First-principles data

Pt5Se4 (P21/c)
functional: PBE
enthalpy of formation: -0.31 eV/atom
experimental value: formation enthalpy -0.279 eV/atom (298 K)

cubic Laves phase Pt2La
functional: MS2
a-axis length: 7.742 Å
experimental value: a = 7.774 Å (diffraction)

rhombohedral boron carbide (R-3m), structure from r2SCAN relaxation
functional: r2SCAN with independent particles and HSE06's gap
high-frequency relative permittivity: 7.50

AsSeI (P21/c)
functional: HSEsol
calculated minimum direct band gap: 2.16 eV

tetragonal strontium molybdate
functional: LDA
remark: the highest polar mode's
TO(Γ) frequency: 816 cm-1

GaBa2Se4 (P21/c)
functional: rVV10
mean atomic volume: 31.4 A^3/atom

Yb2Ni12P7 (P-6)
functional: LDA
longitudinal sound speed: 5.93 km s⁻¹
transverse sound velocity vt: 2.95 km s⁻¹
characteristic Debye temperature Θ: 435 K

sodium tungstate (Na2WO4) (Fd-3m)
functional: r2SCAN+D3
remark: of the electrons alone, at long wavelengths
refraction index: 1.66
double refraction: 0.000
experimental value: refractive index 1.679 (powder, at 589 nm, grain immersion)

ZnEu2Ge2OS6 (P-421m)
functional: BEEF-vdW
mean atomic volume: 23.6 A^3/atom

phenacite (beryllium silicate)
functional: HSEsol
calculated energy band gap: 7.88 eV
experimental value: band gap 8.5 eV (single crystal, 300 K, estimate from VUV reflection and luminescence excitation spectra)

zinc-blende beryllium selenide
functional: r2SCAN-L
mean atomic volume: 17.2 A^3/atom

Au2Ti (I4/mmm)
functional: MS2
m_spin(Ti): 0.52 μB

AlTa4C3 (P63/mmc)
functional: PBEsol
mean atomic volume: 12.6 A^3/atom
experimental value: volume 12.64 Å³/atom (293 K, diffraction)

carobbiite (potassium fluoride), structure from r2SCAN relaxation
functional: r2SCAN with independent particles and HSE06's gap, at long wavelengths
refraction index: 1.39
double refraction: 0.000
experimental value: refractive index 1.352 (single crystal, at 589 nm, 298 K)

Nb2CAs MAX phase (P63/mmc)
functional: r2SCAN+rVV10
bulk modulus: 221 GPa
experimental value: bulk modulus 224 GPa (MAX phase)

L21 GaHfPd2
functional: RPBE
a-axis length: 6.482 Å

In3Gd (Pm-3m)
functional: LAK
mean atomic volume: 26.6 A^3/atom

half-Heusler HfPdSn (F-43m)
functional: vdW-DF2
mean atomic volume: 23.1 A^3/atom
experimental value: volume 20.83 Å³/atom (diffraction)

geikielite (MgTiO3) (R-3), on the r2SCAN structure
functional: PBE0
calculated minimum direct band gap: 6.10 eV
experimental value: band gap 3.7 eV (geikielite)

KPb2Cl5 (P21/c)
functional: revPBE+D3
remark: it relaxed far from the starting structure; the highest polar mode's
TO(Γ) frequency: 214 cm-1

Bi3(TeO6)(BO3) (P63)
functional: r2SCAN+D3
a-axis length: 8.757 Å
lattice parameter c: 5.833 Å
experimental value: a = 8.751, c = 5.898 Å (293 K, diffraction)

C40 vanadium disilicide (P6422)
functional: BEEF-vdW
longitudinal sound speed: 9.02 km s⁻¹
transverse sound velocity vt: 5.69 km s⁻¹
characteristic Debye temperature Θ: 798 K
experimental value: longitudinal speed of sound 8.757 km/s (ultrasonic), transverse speed of sound 5.54 km/s (by ultrasonic measurement), Debye temperature 665 K (calorimetric, low-temperature specific heat)

BaNd2CuO5 (P4/mbm)
functional: BLYP
mean atomic volume: 15.5 A^3/atom
experimental value: volume 14.52 Å³/atom (diffraction)

L12 scandium trialuminide
functional: r2SCAN+rVV10
a-axis length: 4.080 Å
experimental value: a = 4.106 Å (L12)

Ti3Nd2BaO10 (P21/m)
functional: LDA
remark: it relaxed far from the starting structure
enthalpy of formation: -3.60 eV/atom

Heusler AlHfNi2 (Fm-3m)
functional: B3LYP
a-axis length: 6.112 Å
experimental value: a = 6.08 Å

Cs2CuNbSe4 (Fddd)
functional: optB86b-vdW
a-axis length: 5.786 Å
unit-cell parameter b: 14.404 Å
lattice parameter c: 25.184 Å
experimental value: a = 5.804, b = 14.486, c = 25.418 Å (293 K, diffraction, on the paper's own axes)

Sr2Bi2O5 (Pnma)
functional: SCAN
mean atomic volume: 18.7 A^3/atom

vacancy-ordered double perovskite Cs2TeBr6 (Fm-3m)
functional: r2SCAN
cohesive energy: 2.53 eV/atom

monoclinic potassium lutetium tungstate
functional: LDA
enthalpy of formation: -2.87 eV/atom

trinickel boride (Ni3B) (Pnma)
functional: BLYP
mean atomic volume: 9.9 A^3/atom
experimental value: volume 9.48 Å³/atom (293 K, diffraction)

Na2MnGe2Se6 (I4/mcm)
functional: vdW-DF3-opt2
remark: in its own antiferromagnetic order
net spin moment: 0.00 μB/atom